Within DFT-LDA, In3Ga3N4As2 (P3m1) is found to have a cell volume per atom of 16.6 A^3/atom. Within revPBE, KBiS2 (R-3m) is found to have a cell volume per atom of 29.0 A^3/atom. In the lab, KBiS2 (R-3m) shows a volume of 27.18 Å³/atom (293 K, diffraction). spinel MgGa2O4 (Fd-3m) (at 3 GPa) was studied in DFT (PBEsol), where its cell volume per atom equals 10.3 A^3/atom. Within DFT-LDA, C4Si3Sn (P-43m) (-3.6% uniaxial deformation along [111]) is found to have a cell volume per atom of 11.0 A^3/atom. Within PET-OMat-S (machine-learned potential), Ba2LiNaSb2 (P-62m) is found to have a cell volume per atom of 34.4 A^3/atom. Within MACE-MPA-0 (machine-learned potential), NiAs-type CrTe (P63/mmc) (+1% uniaxial strain along [11-20]) is found to have a cell volume per atom of 23.4 A^3/atom. Experiment gives unstrained CrTe (P63/mmc) a volume of 21.31 Å³/atom (diffraction). Within SevenNet-0 (machine-learned potential), MgS2SeZn2 (P3m1) is found to have a cell volume per atom of 22.3 A^3/atom. CoNiPd (P-3m1) was studied in MACE-MPA-0 (machine-learned potential), where its cell volume per atom equals 12.7 A^3/atom. Within DFT (PBE), O6Pb2ScTa (P4/mmm) is found to have a cell volume per atom of 13.7 A^3/atom. Within DFT-LDA, O8Ru3W (P2/m) is found to have a cell volume per atom of 10.4 A^3/atom. Within DFT (PBE), As4GaSb3 (R3m) is found to have a cell volume per atom of 35.3 A^3/atom. Ni (Fm-3m) was studied in revTPSS, where its cell volume per atom equals 10.3 A^3/atom. As measured, it has a volume of 10.94 Å³/atom (293 K, diffraction). NiAs-type NiS was studied in DFT (PBEsol), where its cell volume per atom equals 12.7 A^3/atom. As measured, NiS (P63/mmc) has a volume of 13.60 Å³/atom (diffraction). AlN5Sc2Y2 (R3m) was studied in PET-OMat-S+D3(BJ) (machine-learned potential), where its cell volume per atom equals 11.9 A^3/atom. Within EDIP (force field), 4H-CSi (P6_3mc) (-1.6% (0001) biaxial strain) is found to have a cell volume per atom of 10.1 A^3/atom. In experiments on unstrained CSi (51-layer polytype, R3m), the volume is 10.34 Å³/atom (diffraction). Within PET-MAD-S 1.6 (machine-learned potential), AlAs4Ga3 (P3m1) (pressurized to 1 GPa) is found to have a cell volume per atom of 22.5 A^3/atom. GaNbO6Pb2 (P4/mmm) (-0.5% (100) biaxial strain) was studied in MACE-MPA-0 (machine-learned potential), where its cell volume per atom equals 13.1 A^3/atom. Within DFT (PBE), Ca3Ge8La (P-4m2) is found to have a cell volume per atom of 24.3 A^3/atom. Cs2F6Pd (Fm-3m) (+1% uniaxial deformation along [111]) was studied in WC, where its cell volume per atom equals 18.9 A^3/atom. In experiments on unstrained Cs2F6Pd (Fm-3m), the volume is 20.25 Å³/atom (diffraction). GeO8Si3 (Cmmm) (+1.6% (001) biaxial strain) was studied in TPSS, where its cell volume per atom equals 8.5 A^3/atom. Within DFT-LDA, Li2N2O3S3 (C2) (+2% uniaxial deformation along [100]) is found to have a cell volume per atom of 12.7 A^3/atom. Within DFT (PBE), Au3Zn (Pm-3m) is found to have a cell volume per atom of 17.3 A^3/atom. When Au3Zn (Cmce) is measured, the volume is 16.26 Å³/atom (diffraction). Ca4SeTe3 (P-4m2) was studied in MACE-MPA-0 (machine-learned potential), where its cell volume per atom equals 37.7 A^3/atom. Within DFT (r2SCAN), Cd4GaInO6 (P2/m) is found to have a cell volume per atom of 13.1 A^3/atom.